First-principles data

## Zn4CrAlO7 in No. 194
PBE+U results
a-axis lattice constant: 3.210 angstrom
c-axis length: 33.15 angstrom

## WSiC2 in No. 186
PBE results
a-axis lattice constant: 3.106 angstrom
c-axis length: 11.28 angstrom
crystallographic density D_x: 8.310 g/cc
mean NN distance: 1.944 angstrom
shortest Si nearest-neighbour distance: 1.884 angstrom
longest Si–X distance (X = first-shell neighbor): 1.965 angstrom

## Cs4Au6S5 in No. 157, +3% biaxial strain in the (0001) plane
PBEsol results
a-axis lattice constant: 10.57 angstrom
c-axis length: 5.133 angstrom
crystallographic density D_x: 6.261 g/cc
mean NN distance: 2.644 angstrom
shortest Cs nearest-neighbour distance: 3.552 angstrom
longest Cs–X distance (X = first-shell neighbor): 4.558 angstrom
measured: unstrained Cs4Au6S5 (P31m): a = 10.243, c = 5.29 Å (diffraction)

## platinum diarsenide (PtAs2) in No. 205
PBEsol results
a-axis lattice constant: 5.983 angstrom
crystallographic density D_x: 10.70 g/cc
mean NN distance: 2.451 angstrom
measured: a = 5.986 Å (sperrylite, pyrite type), density = 10.6 g/cm³ (sperrylite, natural mineral)